crystal; space group; system; lab value; functional; result
tetragonal CuMnSb (copper manganese antimonide); I-4m2; ε_biax = -2% in the (001) plane; unstrained CuMnSb (F-43m): ordered moment 3.4 μB (for Mn, 10 K, time-of-flight neutron powder diffraction refinement); PBE; "average DOS within approximately ±0.4 eV of the Fermi level 0.386 states/eV per atom; maximum spin magnetic moment on a single atom 3.926 Bohr magnetons; E_strained − E_unstrained 4.512 meV atom⁻¹; average in-plane stress (σxx + σyy)/2 (tensile > 0) -1.858 GPa"
trigonal intermetallic AuCu5Sn6; P-3m1; ε_biax = -1.5% in the (10-10) plane; -; PBEsol; "average DOS within approximately ±0.4 eV of the Fermi level 0.320 states/eV per atom; E_strained − E_unstrained 4.153 meV atom⁻¹; average in-plane stress (σxx + σyy)/2 (tensile > 0) -2.228 GPa"